Within r²SCAN, ScZrAl$_6$ (Fm$\bar{3}$m, no. 225) is found to have a calculated VBM–CBM gap of 0.00 eV. Within r²SCAN, CuZn (P4/nmm, no. 129) is found to have an E$_f$ of -0.07 eV/atom. Experiment gives CuZn (Pm-3m) a formation enthalpy of -23.9 kJ/mol. V$_3$GeN (Cmcm, no. 63) was studied in r²SCAN, where its E$_f$ equals -0.80 eV/atom. Within r²SCAN, RbKSiF$_6$ (F$\bar{4}$3m, no. 216) is found to have a magnetic moment of 0.00 μB per atom. The (101) surface of α-Ta5Si3 (I4/mcm) was studied in r²SCAN, where its workfunction equals 4.14 eV. KSrYF$_6$ (P$\bar{6}$, no. 174) was studied in an estimate of Ce³⁺'s light (PBEsol ΔSCF and a learned potential's force constants), where its estimated Stokes shift for trivalent cerium equals 0.42 eV and its estimated FWHM of each of the two Ce³⁺ emission bands at 300 K equals 259 meV. NaCaVO$_4$ (Cmcm, no. 63) was studied in HSE06, where its calculated E$_g$^dir equals 5.34 eV. H|Ge1Si1|Br at −2% strain with 5×10¹² electrons per cm² was studied in LDA (rigid bands), where its ΔE$_g$ (Stark) equals 28 meV.